Simulation summary

| formula | space group | case | functional | remark | result | measured |
|---|---|---|---|---|---|---|
| Ca₄OTe₃ | Pm3̄m | - | HSE | - | conduction-band effective mass 0.35 m₀ | - |
| Ag₂BaCaP₂ | P3̄m1 | - | GGA-PBEsol | - | wavenumber of the lowest-lying optical phonon at the Brillouin zone centre (negative if imaginary) 69.64 cm^-1 | - |
| I₅PRb₂ | I4mm | - | HSE | - | wavenumber of the lowest-lying optical phonon at the Brillouin zone centre (negative if imaginary) 13.00 cm^-1 | - |
| AsB₃PSb | Cm | +1.6% uniaxial strain parallel to [100] | GGA-PBEsol | without LO-TO splitting | maximum zone-center phonon frequency (no LO-TO splitting) 744 cm^-1 | - |
| BiCdCl₆Tl | P312 | - | GGA-PBEsol | - | bulk modulus B0 17 GPa | - |
| CuGeBiTe | R3m | - | HSE12s | - | mean atomic volume 28.9 Å3/atom | - |
| Ga₂MgSe₄ | P4̄2m | - | PET-OMat-S (machine-learned potential) | - | E_form -0.77 eV/atom | - |
| tetragonal BiOBr | P4/nmm | - | PBEsol+SOC | - | calculated band gap Eg 1.89 eV | optical gap = 2.84 eV (Tauc plot) |
| CuHgNaSSe₃Si | P1 | - | r²SCAN | - | mean atomic volume 24.1 Å3/atom | - |
| CdZn5Se6 | P3m1 | on the lattice of MgZn5Se6 | HSE | - | calculated band gap Eg 2.06 eV | unstrained CdZn5Se6 (alloy, F-43m): band gap = 2.43 eV (295 K, free-exciton photoluminescence) |
| KLaO₄RbY | P2/m | - | SCAN | doubtful: it includes the strain energy of another functional's geometry | excess enthalpy over a mechanical mixture of P2/m K₂LaYO₄ and P2/m Rb₂LaYO₄ 0.331 meV per atom | - |
| BiCdFSr | P4/nmm | -1% uniaxial strain parallel to [110] | r2SCAN+D3(BJ)-ATM | - | mean atomic volume 24.2 Å3/atom | - |